GeSi7 in Pm by DFT (r2SCAN) → cell volume per atom 20.4 Å^3/atom
wurtzite HgSe in P63mc by MACE-MPA-0 (machine-learned potential) → cell volume per atom 31.1 Å^3/atom; vs expt.: HgSe (F-43m): volume = 27.98 Å³/atom (diffraction)
In2S2Te in I4/mmm by PBE+D3(BJ) → cell volume per atom 23.6 Å^3/atom
PdO in F-43m by DFT (r2SCAN) → cell volume per atom 14.1 Å^3/atom; vs expt.: PdO (P42/mmc): volume = 12.23 Å³/atom (diffraction)
CoPd in P3m1, -2.4% uniaxial strain along [0001] by DFT (PBE) → cell volume per atom 13.2 Å^3/atom
delafossite AgAlO2 in R-3m by PET-OMat-S (machine-learned potential) → cell volume per atom 11.4 Å^3/atom; vs expt.: AgAlO2 (P63/mmc): volume = 11.09 Å³/atom (diffraction)
Pb2FeTaO6 in P4/mmm, under biaxial strain of -2% in the (100) plane by DFT (PBE) → cell volume per atom 12.8 Å^3/atom
Zn5S3SeTe in R3m, under biaxial strain of -2.4% in the (0001) plane by DFT (PBE) → cell volume per atom 21.9 Å^3/atom
GaInN2 in R-3m by PET-OMat-S (machine-learned potential) → cell volume per atom 11.4 Å^3/atom
LaBiSe2Cl2 in P4mm by PBE+D3(BJ) → cell volume per atom 24.8 Å^3/atom
AuSbS2 in C2/m, under an applied pressure of 1 GPa by DFT (PBE) → cell volume per atom 21.5 Å^3/atom
LaYCr2O6 in R3, +1% uniaxial strain along [0001] by MACE-MPA-0 (machine-learned potential) → cell volume per atom 12.0 Å^3/atom
SnGeS2 in Pmn21, at 4 GPa by rVV10 → cell volume per atom 21.8 Å^3/atom
WMoN2 in P-6m2, P-6m2 configuration, 25% heteroatomic pairs by PET-OMAD-S (machine-learned potential) → cell volume per atom 10.0 Å^3/atom
Y4Te3 in R-3m by optB88-vdW → cell volume per atom 30.6 Å^3/atom
PbSi2C3 in P63mc, +1.5% biaxial strain in the (11-20) plane by PET-OMat-S (machine-learned potential) → cell volume per atom 13.3 Å^3/atom
Bi2MnAlO6 in P4/mmm, under an applied pressure of 8 GPa by PET-OMat-S (machine-learned potential) → cell volume per atom 11.0 Å^3/atom
La2Co3 in Cmce, ε_[100] = +3%, uniaxial by DFT (PBE) → cell volume per atom 19.2 Å^3/atom; vs expt.: unstrained La2Co3 (Cmce): volume = 19.59 Å³/atom (diffraction)
L12 NbCo3, under biaxial strain of -2% in the (001) plane by DFT (PBE) → cell volume per atom 11.7 Å^3/atom
3C-SiC in F-43m, +1% biaxial strain in the (001) plane by GFN1-xTB (tight binding) → cell volume per atom 11.4 Å^3/atom; vs expt.: unstrained SiC (F-43m): volume = 10.35 Å³/atom (diffraction)
B2 TiZn in Pm-3m by SevenNet-0 (machine-learned potential) → cell volume per atom 15.6 Å^3/atom
Hf2TiSiO8 in Cmm2, +2% biaxial strain in the (100) plane by PET-OMat-S (machine-learned potential) → cell volume per atom 11.3 Å^3/atom
VTa2NbN4 in P3m1, under an applied pressure of 3 GPa by DFT (PBE) → cell volume per atom 12.4 Å^3/atom
ScGaB2N4 in Amm2, ε_[010] = +1%, uniaxial by DFT (PBEsol) → cell volume per atom 9.0 Å^3/atom